First-principles data

[r2SCAN+rVV10] Li2In2GeS6 (Cc, #9): volume = 22 Å³/atom [experiment: volume 22.29 Å³/atom (296 K, diffraction)]
[BEEF-vdW] RbTi2(PO4)3 (R-3c, #167): volume = 14 Å³/atom [experiment: volume 12.97 Å³/atom (295 K, diffraction)]
[DFT (LDA)] Na2CdGe2S6 (Cc, #9): volume = 23 Å³/atom [experiment: volume 23.99 Å³/atom (296 K, diffraction)]
[optB86b-vdW] orthorhombic LaFeO3 (Pnma): volume = 11 Å³/atom [experiment: volume 12.11 Å³/atom (diffraction)]
[optB86b-vdW] NdB6 (Pm-3m): volume = 10 Å³/atom [experiment: volume 10.05 Å³/atom (diffraction)]
[DFT-HSE06] chalcopyrite CdGeP2 (I-42d, #122): volume = 22 Å³/atom [experiment: volume 22.15 Å³/atom (diffraction)]
[revPBE+D3] YNiGe3 (Cmmm, #65): volume = 17 Å³/atom
[revPBE+D3] Mg2Cu (Fddd, #70): volume = 17 Å³/atom [experiment: volume 18.22 Å³/atom (diffraction)]